Calculated properties

We ran HSE06 on Ni$_{4}$Pt$_{4}$RuFe in P4mm (under biaxial strain of +1.5% in the (110) plane, other dimensions fixed) and found that its theoretical band-gap energy is 0.00 eV.
When P in R$\bar{3}$m (uniaxially strained by +2.4% along [0001]) is calculated with PBE0, the theoretical minimum direct band gap is 4.867 eV. As measured, unstrained P (orthorhombic black phosphorus (A17), Cmce) has a band gap of 0.35 eV.
We ran r²SCAN on SnLu$_{2}$O in P4/nmm and found that its unit-cell edge length a is 4.398 Å, its lattice constant c is 8.542 Å, its density ρ is 9.742 g cm⁻³, its average nearest-neighbor distance is 2.470 Å, its shortest O–neighbor distance in the first coordination shell is 2.239 Å and its longest O bond length in the first coordination shell is 2.281 Å.
We ran PBEsol on In$_{3}$AgAu$_{3}$Sb$_{2}$ in I$\bar{4}$m2 ((110)-plane biaxial strain: -2%) (remark: doubtful) and found that its strain energy is 3.743 meV per atom.